DFT results

* nickel germanide Ni8Ge (No. 139), neutral vacancy on the Ni sublattice (next to 2 Ge and 10 Ni), 27-atom supercell: r²SCAN+rVV10 (remark: doubtful: the average over energy may be far from the value at the Fermi level itself, and can even change the other way) near-E_F spin polarization -58.48 %
* LAH(001) surface (No. 88), 13.0-Å-thick slab: HSEsol calculated minimum vertical band gap 5.158 eV
* WMoS3Te (No. 6): r²SCAN+D3(BJ) calculated minimum vertical band gap 1.390 eV
* molybdic oxide-II (No. 11): HSE06 calculated largest spacing between adjacent energy levels near the Fermi level 3.286 eV, calculated E_LUMO − E_HOMO 3.286 eV; vs observed: MoO3 (orthorhombic, Pnma): band gap 3.03 eV (powder, UV-vis diffuse reflectance)
* SbAsS3 (No. 62), Cl substitutional on S (2-fold site), 1 of 24 replaced: r²SCAN+D3(BJ) (remark: doubtful) substitution energy E_sub -0.10 eV
* intermetallic ZrPd2Al5, (100)-oriented slab, ~10 Å thick, indexed on the ordered crystal's axes: BEEF-vdW WF 4.65 eV
* zirconium nickel antimonide ZrNi2Sb (No. 194), Pd substitutional on Ni, 1 of 16 replaced: LDA average DOS within approximately ±0.4 eV of the Fermi level 0.618 states/eV per atom
* Ga4AlAsSb4 (No. 160): rev-vdW-DF2 average DOS within approximately ±0.4 eV of the Fermi level 0.054 states/eV per atom
* Ge3O4, (010)-oriented slab, roughly 12 Å in thickness, outermost O sites occupied by S: r2SCAN calculated minimum vertical band gap 1.785 eV
* InBN2(110) surface (No. 122), 6.3-Å-thick slab: HSE06 average nearest-neighbor distance 1.670 angstrom, film thickness (nucleus to nucleus) 5.341 angstrom, minimum interatomic distance 1.458 angstrom
* intermetallic SrCoNi2 (No. 166): PBEsol volume per atom 17.8 Å3/atom
* intermetallic Mg2Sc2Cu (No. 139): r2SCAN unit-cell parameter a 3.278 angstrom, c 19.24 angstrom, mass per unit volume 3.246 g/cc, average nearest-neighbor distance 2.905 angstrom, minimum interatomic distance 2.789 angstrom